O6Sc3Y (P2_1/m) | evGW0 | computed E_gap: 5.22 eV
AsSc5Te5 (C2/m) | DFT-r2SCAN | bulk elastic modulus: 59 GPa
Ta5N6 (P63/mcm), (11-20) surface | DFT-r2SCAN | E_vac − E_F: 3.84 eV
AuHf2 (I4/mmm) | DFT-r2SCAN | V/N: 20.2 Å³ per atom [experiment: volume 20.19 Å³/atom (diffraction)]
NaGaTe2 (I4/mcm), (110) surface | r2SCAN+rVV10 (remark: may be polar) | surface energy per unit area: 0.71 J m⁻²
Cu3SbTe4 (I-42m) | HSE06+D3 | computed E_gap: 0.00 eV
SeSi (Pnma) | DFT-HSE06 | computed E_gap: 0.00 eV
half-Heusler NiSbZn, interstitial H atom | DFT-r2SCAN | binding energy (BE) of one additional H atom: -0.79 eV | relaxation volume Ω_rel of an interstitial hydrogen atom: 4.8 Å3 | net cell magnetic moment change ΔM for one added H atom: 0.00 μB
AlCdSbTe (R3m) | HSEsol | formation energy from the elements: -0.39 eV per atom
Al2BaMg10 (Fmmm) | DFT-r2SCAN | V/N: 23.9 Å³ per atom
Au2BGaS4 (I-4) | DFT-HSE06 | computed min. direct gap: 1.73 eV | computed band gap with SOC: 1.49 eV | mass density: 6.76 g/cm³ | energy relative to the most stable decomposition products: 153 meV/atom
Ir6La4O19 (I23) | DFT-PBEsol | shear modulus: 47 GPa | Young's modulus (Y): 124 GPa